Simulation summary

PET-MAD-S 1.6+D3(BJ) (machine-learned potential) run on In2Ga4Te5Se in #8, ε_biax = -3% in the (010) plane finished: energy difference ΔE with respect to the unstrained lattice = 10.13 meV atom⁻¹, ⟨σ∥⟩ (tension positive) = -1.840 GPa
PBEsol run on Ba2Ca2SbBiS in #107 finished: electron effective mass = 0.16 mₑ
optB88-vdW+U run on Mg2LaSmCu4 in P-6m2, +0.5% uniaxial strain along [0001] finished: magnetization M = 0.76 μB/atom
PET-OMat-S (machine-learned potential) run on La2PdPtGe2N2 in #115, +1.6% axial strain in the [110] direction finished: energy difference ΔE with respect to the unstrained lattice = 1.467 meV atom⁻¹, uniaxial normal stress (compression negative) = 1.493 GPa
r2SCAN run on ordered Ta0.5Nb0.5B2 in #71 finished: calculated density = 9.568 g/cc, avg. NN distance rNN = 2.002 angstrom
WC run on La5As4Bi in #139, -1% axial strain in the [110] direction finished: mean density of states in a window of roughly ±0.2 eV centred on EF = 0.094 states/eV per atom
r2SCAN run on Bi2AlS4I in C2/m, -1% biaxial strain in the (001) plane finished: atomic volume = 26.2 Å³ per atom
r2SCAN+D3(BJ) run on In2O2ClBr in Pmm2, on the lattice of Tl2O2ClBr finished: electron effective mass = 0.32 mₑ
B1WC run on ST12 C finished: calculated bandgap energy = 6.21 eV [measured: C (adamantine): band gap 5.6 eV (300 K)]
r2SCAN run on Ti2CrN in P63/mmc finished: a-axis lattice constant = 2.944 angstrom, lattice parameter c = 13.65 angstrom, calculated density = 5.241 g/cc, avg. NN distance rNN = 2.260 angstrom
r2SCAN+SOC run on TiSe2, 2D sheet finished: mean density of states in a window of roughly ±0.2 eV centred on EF = 0.266 states/eV per atom
LDA run on ordered Ca0.5Ba0.5TiO3 in #99 finished: calculated Eg^dir = 2.306 eV
rev-vdW-DF2 run on EuOBr in #129, +1.6% axial strain in the [001] direction finished: mean density of states in a window of roughly ±0.2 eV centred on EF = 1.821 states/eV per atom, near-EF spin polarization = 100 %, largest local magnetic moment (spin contribution) = 6.087 μ_B, energy difference ΔE with respect to the unstrained lattice = -0.065 meV atom⁻¹, uniaxial normal stress (compression negative) = 0.134 GPa
PBEsol+U run on langasite Ba3Fe3Si2TaO14, magnetic configuration: parallel finished: magnetization M = 0.65 μB/atom
evGW0@r2SCAN run on Cs2La2TeSe3 in P3m1, +2% biaxial strain in the (11-20) plane finished: calculated Eg^dir = 3.380 eV
HSE06 run on Cu3GeTe2 in #194, same cell size and shape as Ni3GeTe2 finished: calculated bandgap energy = 0.00 eV
HISS run on NiCo2HfO6 in R3 finished: magnetization M = 0.20 μB/atom
HSE06 run on CoRh4 in I4/m finished: calculated bandgap energy = 0.00 eV
LDA run on Ti3PtSi4 in #6, +0.75% axial strain in the [001] direction finished: mean density of states in a window of roughly ±0.2 eV centred on EF = 0.624 states/eV per atom
HSE06+D3 run on C18H14O2Se2 in P-1, on the lattice of C18H14O2S2 (remark: doubtful) finished: hole effective mass mh* harmonically averaged over directions = 1.775 mₑ
HSE06 run on Dy3Zn3Si2Ge in P-62m finished: magnetization M = 1.77 μB/atom
HSE06 run on Cs2CaZn2S4 in #12 finished: electron effective mass = 0.29 mₑ
LDA+U run on 1T-Gd2CCl2 in P-3m1 finished: atomic volume = 21.4 Å³ per atom [measured: volume 23.20 Å³/atom (diffraction)]
PBEsol run on Hf5Mn4Co in #123 finished: mean density of states in a window of roughly ±0.2 eV centred on EF = 1.000 states/eV per atom, near-EF spin polarization = -46.99 %, largest local magnetic moment (spin contribution) = 0.884 μ_B